DFT results

Crystal & Space group & System & measured & Method & Remark & Result \\
\hline
GST124 & R3m, #160 & +1.5% [1-100]/[0001] shear strain & - & optB86b-vdW & - & energy relative to the unstrained cell 0.318 meV/atom; shear stress 0.228 GPa \\
Al2InNSb2 & Imm2, #44 & - & - & DFT-PBEsol & without LO-TO splitting & highest zone-center phonon frequency 728 cm-1 \\
HfLaAs & P4/nmm, #129 & - & - & DFT-HSE06 & - & volume 24.4 Å³/atom \\
Ru2SrS4O2 & C2, #5 & (001)-plane biaxial strain: +2% & - & DFT-PBEsol & - & density of states within about 0.2 eV of the Fermi level 0.428 states/eV per atom; energy relative to the unstrained cell 6.746 meV/atom; mean in-plane stress, positive in tension 2.980 GPa \\
RhMn2Ge & P4/mmm, #123 & - & - & PET-OMat-S (machine-learned potential) & - & volume 13.2 Å³/atom \\
indium arsenate & I41/amd, #141 & - & - & DFT-r2SCAN & - & elastic Debye temperature 475.0 K \\
ZnSnMg2O4 & Pmm2, #25 & - & - & SG4 & - & theoretical smallest direct gap 1.694 eV \\
zinc-blende indium antimonide & - & uniaxial strain ε = +1.2% along [001] & unstrained InSb (F-43m): highest zone-centre phonon = 184.8 cm⁻¹ & DFT-PBEsol & without LO-TO splitting & highest zone-center phonon frequency 173 cm-1 \\
Ag4SrBa3Se6 & Cm, #8 & - & - & DFT-r2SCAN & - & lowest optical phonon at the zone centre (negative if imaginary) 36.12 cm⁻¹ \\
Zr2TaRu6Al3 & Cmmm & - & - & DFT-r2SCAN & - & formation energy -0.74 eV/atom \\
NaAg2AsSe4 & I-4, #82 & - & - & DFT-PBEsol & - & formation energy -0.19 eV/atom \\
ZrTa2AsP2 & Amm2, #38 & - & - & mBEEF & - & theoretical band gap 0.00 eV \\